When NbWMo₂Ge₈ (space group Pmmm, no. 47) is calculated with DFT-PBE, the lowest zone-center optical phonon frequency (negative if imaginary) is 116.0 cm-1. We ran PET-OMAD-S (machine-learned potential) on Si₄GeSn₃ (space group Cmm2, no. 35) ((001) biaxial strain, ε = +1.6%) and found that its V/N is 25.6 Å³ per atom. We ran DFT (LDA) on AgInSSe (space group Cc, no. 9) (lattice fixed to that of AgGaSSe) and found that its electron effective mass is 0.11 m₀. When In₄Al₂N₃As₃ (space group Pmm2, no. 25) is calculated with DFT-PBEsol, the theoretical density is 5.646 g/cm³, the average nearest-neighbor distance is 2.230 Å, the cell length a is 3.620 Å, the cell length b is 3.913 Å, the unit-cell edge length c is 16.19 Å and the ⟨d_NN⟩ (N site, 4-fold coordination) is 2.149 Å. When tetragonal diplatinum silicide ((110) biaxial strain, ε = +2.4%) is calculated with vdW-DF (remark: doubtful: the differences between the cells may be largely numerical noise or rounding; without LO-TO splitting), the top zone-centre optical mode is 276 cm-1. When MgSn2CdS4 (space group Cmmm) (at 4 GPa) is calculated with PET-OMAD-S (machine-learned potential), the V/N is 20.1 Å³ per atom. When MgVPCl (space group P4/mmm, no. 123) is calculated with DFT-PBE, the cell length a is 3.725 Å, the unit-cell edge length c is 5.115 Å, the theoretical density is 3.314 g/cm³, the average nearest-neighbor distance is 2.558 Å, the shortest bond length from Cl to its first coordination sphere is 2.558 Å and the first-shell Cl bond distance (max.) is 2.634 Å. When Mo₄S₄SeTe₃ (space group Cm, no. 8) is calculated with PBE+D3(BJ) (remark: doubtful: the gap is so narrow that the bands may be inverted), the hole eff. mass (directional harmonic avg.) is 2.538 m₀. When ZrW3Si4 (space group Pmm2) is calculated with DFT-PBEsol, the theoretical density is 10.23 g/cm³, the cell length a is 3.088 Å and the mean first-shell distance ⟨R⟩ for the W site is 2.789 Å. We ran LAK on In₃GaN₄ (space group P4̄3m, no. 215) ((001) biaxial strain, ε = +1.5%) and found that its V/N is 15.2 Å³ per atom. When Pb₃S₂Se (space group I4/mmm, no. 139) is calculated with DFT-PBE, the electron effective mass is 0.14 m₀. In the lab, unstrained MgGeO3 (C2/c) shows a volume of 10.88 Å³/atom (293 K, diffraction). We ran PBE+D3 on perovskite magnesium metagermanate ([001] axis strained uniaxially by -1.5%) and found that its V/N is 9.5 Å³ per atom. We ran HSE06@PBE on W2MoO9 (space group P-3m1) (+1% biaxial strain in the (0001) plane) and found that its calculated energy gap is 1.89 eV. When beta-Si3N4 (space group P63/m) (-2.4% biaxial strain in the (10-10) plane, other dimensions held) is calculated with DFT-PBEsol, the total energy per atom referenced to zero strain is 22.92 meV/atom and the average in-plane stress (tensile positive) is -15.31 GPa. In experiments on Cu2SnS3 (Cc), the volume is 20.11 Å³/atom (diffraction). We ran MACE-MPA-0 (machine-learned potential) on Cu2SnS3 (space group Cc) and found that its V/N is 20.4 Å³ per atom. When LuPbAsI2 (space group P-6m2) is calculated with r²SCAN+rVV10, the V/N is 43.6 Å³ per atom.